First-principles data

Formula  Symmetry  System  measured  Theory  Remark  V/N [Å3/atom]
YCu4Al2  I4/mmm  -  -  GAM  -  15.4
Pb4SSeTe2  Imma  -  -  GFN1-xTB (tight binding)  -  27.1
H8Zn3P2O12  P21/c  -  H8Zn3P2O12 (Pnma): volume 9.72 Å³/atom (diffraction)  DFT-PBEsol  -  8.6
C4H10Se  P1  +1% biaxial strain in the (010) plane  -  HSE06+D3  -  9.7
Nb2TaSiGe5  C2  +1.2% biaxial strain in the (001) plane  -  DFT (r2SCAN)  -  16.2
Ba4CuAuBi2  P4/mmm  -  -  DFT (r2SCAN)  -  36.2
Mg3WPd12  P4/mmm  -  -  SevenNet-l3i5 (machine-learned potential)  -  15.6
InGaPSb  P-4m2  -  -  PBE0  -  27.0
C18H4F4N4S4  P-1  under 3 GPa  C18H4F4N4S4 (P-1) at ambient pressure: volume 12.15 Å³/atom (93 K, diffraction)  rVV10  -  10.6
LiIr2CuO6  R3  -  -  MACE-MPA-0 (machine-learned potential)  -  10.3
Lu3CuO6  P-1  +1.5% [010] uniaxial strain  -  DFT (r2SCAN)  -  12.4
Pb6CdSnSe8  P2/m  -1.5% [100] uniaxial strain  -  DFT-PBEsol  -  27.1
BaHg2P2  P-3m1  -  -  DFT (r2SCAN)  -  25.9
CrMoPt6  P-6m2  -  -  hybrid DFT (HSE06)  doubtful  15.0
ZnGa3  Cmmm  -  -  DFT-PBEsol  -  16.9
Lu2C3N6  C2/m  -  Lu2C3N6 (R32): volume 15.16 Å³/atom (293 K, diffraction)  PET-MAD-S 1.6 (machine-learned potential)  -  12.1